Calculated properties

## Ta2O5 (Pmmn), (010) surface, 6.6 Å film
HSE06@PBE results
theoretical direct gap E_g,dir: 4.724 eV
experimental value: bulk Ta2O5 (Amm2): band gap 4.0 eV (powder, diffuse reflectance)

## CdTeMoO6 (P-421m)
r²SCAN results
theoretical direct gap E_g,dir: 3.493 eV
experimental value: band gap 3.59 eV (tetragonal)

## SiSn (P63mc), (10-10) surface, 7.4 Å film, hydrogen-capped
HSE06@PBE results
theoretical direct gap E_g,dir: 1.615 eV

## ZnCl₂ (R-3m, rhombohedral), sheet, 2L
HSE06@PBE results
theoretical direct gap E_g,dir: 5.889 eV

## WO₂F₂ (Cmcm, orthorhombic)
LDA results
theoretical direct gap E_g,dir: 3.565 eV

## GeBi₂Te₄ (R-3m, rhombohedral), sheet, 2L
LDA results
theoretical direct gap E_g,dir: 0.609 eV
experimental value: bulk GeBi2Te4 (trigonal, R-3m): band gap 0.19 eV

## ordered GaTe₀.₅Se₀.₅ (R3m, rhombohedral), sheet, 3L
PBE+D3(BJ) results
theoretical direct gap E_g,dir: 0.678 eV
experimental value: GaTe0.5Se0.5 (alloy, monoclinic, C2/m): band gap 1.8 eV (nanostructure, photoluminescence)

## Ge2Si (I-4m2)
SCAN results
theoretical direct gap E_g,dir: 0.726 eV

## Hg₂PBr (R3m, rhombohedral), (11-20) surface, 8.7 Å thick film
PW91 results
theoretical direct gap E_g,dir: 1.394 eV

## Sn₃S₂Se₄ (R3, rhombohedral), sheet, 1 monolayer
HSE06@PBE results
theoretical direct gap E_g,dir: 2.061 eV

## ordered Ba₃Si₀.₅Ge₀.₅I₂ (Fdd2, orthorhombic), (010) surface, 3.6 Å thick film
HSE06@PBE results
theoretical direct gap E_g,dir: 0.971 eV

## β-Ge3N4 (P63/m), (0001) surface, 7.8 Å film
PBE0@PBE results
theoretical direct gap E_g,dir: 2.506 eV

## PtPBr (P3m1, trigonal), sheet, 1 monolayer
LDA results
theoretical direct gap E_g,dir: 2.023 eV

## ordered LiCd₀.₅Zn₀.₅P (R3m, rhombohedral), (11-20) surface, 8.4 Å thick film
WC results
theoretical direct gap E_g,dir: 1.264 eV

## Pb2SSe (P4mm), (110) surface, 9.2 Å film
HSE06@PBE results
theoretical direct gap E_g,dir: 1.412 eV
experimental value: bulk PbS0.5Se0.5 (alloy, Fm-3m): band gap 0.33 eV (300 K)

## GeSiO4 (P-421m), (100) surface, 4.3 Å film
HSE06@PBE results
theoretical direct gap E_g,dir: 5.043 eV